Simulation summary

r2SCAN+rVV10 gives Sr3ScHf2As6 in C2/m a formation energy from the elements of -1.35 eV atom⁻¹.
r2SCAN gives Na2Al2SnS6 in C2/m an average net Bader charge per Na atom of 0.87 e, an average net Bader charge per Al atom of 2.36 e, an average net Bader charge per Sn atom of 1.74 e and an average net Bader charge per S atom of -1.37 e.
r2SCAN gives La2FeN3 in C2/c an electron effective mass in a direction tilted 14 degrees from the c axis of 0.87 mₑ and an electron mass transverse to that direction of 0.59 mₑ.
r2SCAN gives Nb4Mo2Al3C3 in C2/c a ρλ figure of merit along the worst transport axis of 38.3 ×10⁻¹⁶ Ω m².
r2SCAN predicts that YRe4Si2 in P4_2/mnm has a reflectance at 450 nm of 53 %, a reflectance at 550 nm of 48 %, a reflectance at 633 nm of 48 % and a reflectance at 650 nm of 48 %.
r2SCAN+rVV10 predicts that AgCd2GaSe2S2 in Cm has a mh* (∥ b) of 0.22 mₑ, a hole band mass in a direction inclined at 9° to [001] of 2.0 mₑ and a mh* (9° from a*) of 3.6 mₑ.
r2SCAN+U gives CeBr3 in P6_3/m a DOS effective mass md* of the conduction band of 32 mₑ, a conduction-band effective DOS at 300 K of 4.6e+21 per cm³, a gap to the next-higher conduction band in the same spin channel of 0.00 eV, an E_CBM(opposite spin) − E_CBM of 0.89 eV, an effective mass (holes) of 29 mₑ and a hole density-of-states effective mass of 17 mₑ.
r2SCAN gives Rb2PtNpO6 in I4/mmm a plasma frequency ωp of 1.64 eV, a Fermi-surface rms average of vF of 2.87 ×10⁵ m/s, a resistivity–mean free path product (ρλ) of 55.4 ×10⁻¹⁶ Ω m², a lowest Drude plasma frequency of 0.10 eV, a maximum Drude plasma frequency of 2.00 eV and a product of resistivity and electron mean free path along the most favourable axis of 37.0 ×10⁻¹⁶ Ω m².
r2SCAN predicts that KCeB12 in Fm-3m has a mean atomic volume of 10.3 Å³/atom.
r2SCAN+U gives huebnerite MnWO4 a formation energy from the elements of -2.25 eV atom⁻¹. As measured, MnWO4 (P2/c) has a formation enthalpy of -1305 kJ/mol (monoclinic, 298 K).
r2SCAN gives EuAg2 in Imma a mean atomic volume of 24.2 Å³/atom. When it is measured, the volume is 24.68 Å³/atom (diffraction).
r2SCAN+U+rVV10 gives KAg2MnCl8 in P-1 a number of 3p electrons per potassium atom in filled states of 6.0, a barycentre of the filled part of the K 3p band referenced to the valence band edge Ev of -12.22 eV, a number of 4d electrons per silver atom in filled states of 9.5, a barycentre of the filled part of the Ag 4d band referenced to the valence band edge Ev of -3.26 eV, a number of 3d electrons per manganese atom in filled states of 5.1 and a barycentre of the filled part of the Mn 3d band referenced to the valence band edge Ev of -4.02 eV.